{"compound": "VNICl₃", "system": "S dopant on a Cl site (S_Cl) (site 3 of 3) in a sheet, S doping level: 16.7%", "method": "PBEsol+U", "remark": "doubtful", "calculated widest gap near the Fermi level [eV]": 0.946}
{"compound": "monoclinic barium orthotitanate", "method": "M06-2X", "calculated widest gap near the Fermi level [eV]": 8.275, "calculated gap between filled and empty levels [eV]": 8.275}
{"compound": "wurtzite-derived Mg₂PN₃", "system": "As dopant on a P site (As_P), As doping level: 25%", "method": "DD-r2SCANH", "calculated widest gap near the Fermi level [eV]": 5.898, "calculated gap between filled and empty levels [eV]": 5.898, "experimental value": "undoped Mg2PN3 (Cmc21): band gap = 5.0 eV (powder, diffuse reflectance)"}
{"compound": "trigonal CsHgTlCl₆", "space_group": "P312", "system": "Ga dopant on a Tl site (Ga_Tl), 1 out of 6", "method": "r2SCAN+rVV10", "calculated widest gap near the Fermi level [eV]": 2.498, "calculated gap between filled and empty levels [eV]": 2.498}
{"compound": "ZrSnS3Se", "space_group": "Pmn21", "method": "HSE06+D3(BJ)", "calculated widest gap near the Fermi level [eV]": 0.761, "calculated gap between filled and empty levels [eV]": 0.761}
{"compound": "monoclinic Rb₃KAg₂Sb₂", "space_group": "Pm", "method": "HISS", "calculated widest gap near the Fermi level [eV]": 1.802, "calculated gap between filled and empty levels [eV]": 1.802}
{"compound": "rhombohedral Y₃Sc₂In₂N₇", "space_group": "R3m", "method": "HSE12s", "calculated widest gap near the Fermi level [eV]": 1.988, "calculated gap between filled and empty levels [eV]": 1.988}
{"compound": "orthorhombic CsRbLi₄Sb₂", "space_group": "Pmm2", "system": "neutral Rb vacancy defect (Vac_Rb), cell size N_atoms = 32", "method": "GGA-PBEsol", "calculated widest gap near the Fermi level [eV]": 0.964, "calculated gap between filled and empty levels [eV]": 0.000}
{"compound": "rhombohedral Cs₂RbK₂CuSb₂", "space_group": "R3̄m", "system": "Sr dopant on a Rb site (Sr_Rb), 1 out of 4", "method": "HSE", "calculated widest gap near the Fermi level [eV]": 0.774, "calculated gap between filled and empty levels [eV]": 0.370, "net spin moment of the cell [μB]": 1, "largest spin moment on one atom [μB]": 0.043}
{"compound": "orthorhombic red lead", "space_group": "Pbam", "method": "AM05", "calculated widest gap near the Fermi level [eV]": 0.902, "calculated gap between filled and empty levels [eV]": 0.902, "experimental value": "Pb3O4 (red lead, P42/mbc): band gap = 2.14 eV"}
{"compound": "tetragonal Li₂ClBr", "space_group": "I4̄2d", "system": "I dopant on a Cl site (I_Cl), 1 out of 8", "method": "evGW0@r2SCAN", "calculated widest gap near the Fermi level [eV]": 7.281, "calculated gap between filled and empty levels [eV]": 7.281}
{"compound": "rhombohedral TiSn₃S₇Se", "space_group": "R3m", "system": "neutral Sn vacancy defect (Vac_Sn), cell size N_atoms = 24", "method": "HSE", "calculated widest gap near the Fermi level [eV]": 1.615, "calculated gap between filled and empty levels [eV]": 1.615}
{"compound": "orthorhombic AuAlS₂", "space_group": "Ibam", "method": "HSE06+D3(BJ)", "calculated widest gap near the Fermi level [eV]": 2.076, "calculated gap between filled and empty levels [eV]": 2.076}
{"compound": "tetragonal CuHg₂GaTe₄", "space_group": "I4̄2m", "system": "Ag dopant on a Cu site (Ag_Cu), 1 out of 4", "method": "HSE", "calculated widest gap near the Fermi level [eV]": 0.552, "calculated gap between filled and empty levels [eV]": 0.552}
{"compound": "tetragonal CsRbMg₂Sb₂", "space_group": "P4mm", "system": "neutral Cs vacancy defect (Vac_Cs), cell size N_atoms = 24", "method": "HSE", "calculated widest gap near the Fermi level [eV]": 1.558, "calculated gap between filled and empty levels [eV]": 0.000}
{"compound": "hafnon (hafnium silicate)", "method": "HSE", "calculated widest gap near the Fermi level [eV]": 7.154, "calculated gap between filled and empty levels [eV]": 7.154, "experimental value": "HfSiO4 (amorphous): band gap = 6.0 eV"}
{"compound": "orthorhombic magnesium tetraboride", "space_group": "Pnma", "method": "HSE", "calculated widest gap near the Fermi level [eV]": 0.727, "calculated gap between filled and empty levels [eV]": 0.727}
{"compound": "tetragonal CaPb₄S₅", "space_group": "I4/m", "method": "HSE", "calculated widest gap near the Fermi level [eV]": 1.645, "calculated gap between filled and empty levels [eV]": 1.645}
{"compound": "YInV2O8", "space_group": "I-4m2", "system": "Nb substituting for V (site 2 of 2), 1 in 6", "method": "HSE", "calculated widest gap near the Fermi level [eV]": 4.248, "calculated gap between filled and empty levels [eV]": 4.248}
{"compound": "orthorhombic Fr₅AuBr₄", "space_group": "Fmmm", "system": "S dopant on a Br site (S_Br) (site 2 of 2), 1 out of 12", "method": "r2SCAN0", "calculated widest gap near the Fermi level [eV]": 2.696, "calculated gap between filled and empty levels [eV]": 0.000, "net spin moment of the cell [μB]": 1, "largest spin moment on one atom [μB]": 0.955}
{"compound": "orthorhombic strontium metasilicate", "space_group": "Pna2₁", "method": "DD-PBE0", "calculated widest gap near the Fermi level [eV]": 8.373, "calculated gap between filled and empty levels [eV]": 8.373}
{"compound": "monoclinic Rb₃FeO₃", "space_group": "C2/m", "method": "GGA-PBEsol", "calculated widest gap near the Fermi level [eV]": 1.330, "calculated gap between filled and empty levels [eV]": 1.330}
{"compound": "Ca2GeO4", "space_group": "Fddd", "system": "In substituting for Ge, 1 in 4", "method": "HSE", "calculated widest gap near the Fermi level [eV]": 3.920, "calculated gap between filled and empty levels [eV]": 0.797, "net spin moment of the cell [μB]": 1, "largest spin moment on one atom [μB]": 0.206}
{"compound": "rhombohedral Zn₇S₂Te₅", "space_group": "R3m", "method": "HSE", "calculated widest gap near the Fermi level [eV]": 1.312, "calculated gap between filled and empty levels [eV]": 1.312}
{"compound": "orthorhombic Ca₃MgO₄", "space_group": "Pmmm", "system": "As dopant on an O site (As_O) (site 2 of 3), 1 out of 16", "method": "HSEsol", "calculated widest gap near the Fermi level [eV]": 2.140, "calculated gap between filled and empty levels [eV]": 1.140, "net spin moment of the cell [μB]": 1, "largest spin moment on one atom [μB]": 0.476}
{"compound": "trigonal HfZrS₂Se₂", "space_group": "P3m1", "system": "Te dopant on a Se site (Te_Se) (site 4 of 4), 1 out of 16", "method": "rVV10", "calculated widest gap near the Fermi level [eV]": 0.282, "calculated gap between filled and empty levels [eV]": 0.282}
{"compound": "tetragonal Cd₂HgZnTe₄", "space_group": "P4̄2m", "method": "HSE", "calculated widest gap near the Fermi level [eV]": 1.207, "calculated gap between filled and empty levels [eV]": 1.207}
{"compound": "rhombohedral Ca₂LaTaO₆", "space_group": "R3̄", "system": "Zr dopant on a Ta site (Zr_Ta), 1 out of 7", "method": "GGA-PBEsol", "calculated widest gap near the Fermi level [eV]": 3.842, "calculated gap between filled and empty levels [eV]": 0.000}
{"compound": "rhombohedral Sc₂GaAl₂N₅", "space_group": "R3m", "method": "DFT-LDA", "calculated widest gap near the Fermi level [eV]": 0.950, "calculated gap between filled and empty levels [eV]": 0.950}
{"compound": "orthorhombic germanium difluoride", "space_group": "P2₁2₁2₁", "method": "HSE", "calculated widest gap near the Fermi level [eV]": 5.182, "calculated gap between filled and empty levels [eV]": 5.182}
{"compound": "scheelite-type calcium molybdate", "space_group": "I4₁/a", "system": "vanadium dopant on a Mo site, 1 out of 8", "method": "r2SCAN+D3(BJ)-ATM", "calculated widest gap near the Fermi level [eV]": 3.532, "calculated gap between filled and empty levels [eV]": 0.000, "experimental value": "undoped CaMoO4 (tetragonal scheelite, I41/a): band gap = 3.79 eV (powder, UV-vis diffuse reflectance)"}
{"compound": "ScNiNO", "space_group": "Pmmm", "system": "neutral O interstitial, 32-atom cell", "method": "HISS", "calculated widest gap near the Fermi level [eV]": 2.940, "calculated gap between filled and empty levels [eV]": 2.940, "net spin moment of the cell [μB]": 0.000, "largest spin moment on one atom [μB]": 1.695}